## cubic CsGeCl₃
SCAN results
electron effective mass m*: 0.17 m_e

## MnZnO₂ [Pmc2₁], -3% biaxial (001) strain at constant perpendicular cell length
DFT (PBE) results
avg. NN distance rNN: 1.982 Å
shortest O–neighbor distance in the first coordination shell: 1.967 Å
maximum first-shell bond length around oxygen: 2.025 Å

## Ba₂AgAuP₂ [P-6m2]
r2SCAN meta-GGA results
remark: doubtful
density of states N(E) averaged over approximately EF ± 0.2 eV: 0.039 states/eV per atom

## In₃GaTe₂Se₂, 2D sheet, uniaxial strain of +2% in the sheet plane, transverse to the shortest primitive vector, no Poisson relaxation
PBE+D3 results
electron affinity (EA): 4.34 eV

## BN [P63/mmc], +1% biaxial strain in the (0001) plane
vdW-DF-C09 results
electron effective mass m*: 0.54 m_e

## AlB2-type HfB₂
PET-OMAD-S (machine-learned potential) results
remark: without LO-TO splitting
ω_max(Γ): 762 1/cm

## NiIn₃ [P6₃/mmc]
DFT (PBEsol) results
length of lattice vector a: 8.565 Å
cell parameter along the c axis: 2.900 Å
ρ_calc: 7.269 g cm⁻³
avg. NN distance rNN: 2.582 Å

## BiSbS₃ [R3m]
DFT-LDA results
mean atomic volume: 23.8 Å³/atom

## InSb3Se3Te3, sheet, on the lattice of BiSb3Se3Te3
rVV10 results
remark: doubtful
electron affinity (EA): 5.02 eV

## Mg3Zn5S8 [Pm]
DFT-LDA results
electron effective mass m*: 0.19 m_e

## W₃Mn [R-3m]
vdW-DF-C09 results
density of states N(E) averaged over approximately EF ± 0.2 eV: 0.814 states/eV per atom
average Fermi velocity: 4.561 10⁵ m/s
spin polarisation near the Fermi level: 37.14 %
largest atomic spin magnetic moment: 1.365 μ_B

## MgGeN₂ [P3m1]
PW91 results
B0: 121 GPa

## BiAlO3 [R3m], -1.5% biaxial strain in the (0001) plane
r2SCAN meta-GGA results
length of lattice vector a: 5.289 Å
cell parameter along the c axis: 6.744 Å
ρ_calc: 8.659 g cm⁻³
avg. NN distance rNN: 1.933 Å
shortest O–neighbor distance in the first coordination shell: 1.849 Å
out-of-plane strain ε⊥ for the (0001) orientation: 0.398 %
measured: unstrained BiAlO3 (perovskite, R3c): density = 8.201 g/cm³ (from unit-cell volume)

## GeSi₃O₈ [C2/m], +2% [001] uniaxial strain
DFT-LDA results
mean atomic volume: 8.1 Å³/atom

## Ti₂Ta₂Ru₅Al [Amm2], +1% [001] uniaxial strain
DFT (PBEsol) results
mean atomic volume: 14.6 Å³/atom

## NbRu₃O₈ [Cmmm], ε_biax = +2% in the (100) plane
DFT (PBE) results
density of states N(E) averaged over approximately EF ± 0.4 eV: 0.564 states/eV per atom
average in-plane stress (tensile positive): 8.894 GPa

## HP3-SiS₂, ε_biax = +1.6% in the (001) plane
PET-OMAD-S (machine-learned potential) results
mean atomic volume: 22.1 Å³/atom
measured: unstrained SiS2 (I-42d): volume = 21.34 Å³/atom (diffraction)

## In₂AlGaSb₃As [Amm2]
DFT (PBEsol) results
Debye temperature from elastic constants: 233.2 K

## Ca₂ZnO₃ [Immm], ε_biax = +2.4% in the (001) plane
DFT (PBEsol) results
mean atomic volume: 12.8 Å³/atom

## YSc₂Al₃N₆ [Cm]
DFT (PBEsol) results
electron effective mass m*: 0.29 m_e

## SrN2 [I4/mmm], on the lattice of CaN2
r2SCAN meta-GGA results
density of states N(E) averaged over approximately EF ± 0.2 eV: 0.428 states/eV per atom
average Fermi velocity: 6.024 10⁵ m/s

## Al2SeS [P-6m2], on the lattice of Ga2SeS
PBE+D3(BJ) results
calculated lowest direct band-gap energy E_dir: 2.053 eV

## Ni₆BSn₂ [P-62m]
MACE-MPA-0 (machine-learned potential) results
isotropic shear modulus μ (Hill approximation): 38.37 GPa
VRH Young's modulus: 105.8 GPa
elastic modulus C11: 192.5 GPa
elastic modulus C12: 141.8 GPa
elastic modulus C13: 120.8 GPa
elastic modulus C33: 166.7 GPa

## GeC [Pm], +2% [100] uniaxial strain
DFT (PBE) results
mean atomic volume: 12.9 Å³/atom